Simulation summary

According to DFT (r2SCAN), Ga8Sr2Li9 (R-3m, rhombohedral) has a theoretical bandgap of 0.00 eV.

According to DFT (r2SCAN), LaB3O6 (R3, rhombohedral) has a density ρ of 5.08 g cm⁻³, an E_hull (compound itself excluded from the hull) of 25 meV per atom and a crystal binding energy relative to isolated atoms of 6.91 eV atom⁻¹. In the lab, LaB3O6 (monoclinic, C2/c) shows a density of 4.18 g/cm³ (single crystal).

According to hybrid DFT (HSE06), CaMnO2 (Pmmn) has a bandgap calculated with the HSE06 hybrid functional of 3.79 eV.

At the the RPA on formation and cohesion (on PBEsol's orbitals) level, Ti5As6 (P-31m, trigonal) shows a cohesive energy E_coh from ACFDT-RPA of 4.35 eV atom⁻¹.

At the DFT (r2SCAN) level, FePO4 (C2) shows a density ρ of 2.23 g cm⁻³, an E_hull (compound itself excluded from the hull) of 32 meV per atom and a crystal binding energy relative to isolated atoms of 5.32 eV atom⁻¹. In the lab, FePO4 (α, trigonal, P3121) shows a density of 3.02 g/cm³.

At the DFT (r2SCAN) level, Cr3GaZn2O8 (R-3m, rhombohedral) shows a heat of formation of -2.21 eV atom⁻¹.

According to DFT (r2SCAN), SnYbLi (P6_3/mmc, hexagonal) has a magnetization M of 0.00 Bohr magnetons per atom.

According to DFT (PBE), NaCs2AsO4 (P2_1/m, monoclinic) has a cell volume per atom of 20.3 Å3/atom. Measurements on it find a volume of 19.27 Å³/atom (diffraction).

According to r2SCAN+U, FeLi2SiO4 (P4/nmm, tetragonal) has a theoretical bandgap of 3.10 eV.

At the DFT (PBE) level, Mn3NaO6 (P1, triclinic) shows a heat of formation of -1.69 eV atom⁻¹.

At the DFT (r2SCAN) level, Re5MoHf3 (P-3m1, trigonal) shows a density ρ of 16.73 g cm⁻³, an E_hull (compound itself excluded from the hull) of 31 meV per atom, a crystal binding energy relative to isolated atoms of 7.30 eV atom⁻¹ and a D(E_F) of 0.96 per eV per atom.

At the DFT (PBE) level, CsSbF6 (R-3) shows a cell volume per atom of 20.6 Å3/atom. Measurements on CsSbF6 (R-3) find a volume of 18.62 Å³/atom (diffraction).

At the DFT (r2SCAN) level, Ti3AlCN3 (Pm-3m, cubic) shows a G of 213 GPa and an elastic modulus of 510 GPa.

At the DFT (r2SCAN) level, Li2Y2MoO5 (P-1) shows a cell volume per atom of 11.4 Å3/atom.

At the DFT (r2SCAN) level, PdBe2 (P63/mmc) shows a G of 71 GPa and an elastic modulus of 186 GPa.

According to hybrid DFT (HSE06), ZrNaRbF6 (P4/nmm, tetragonal) has a theoretical E_g^dir of 9.16 eV.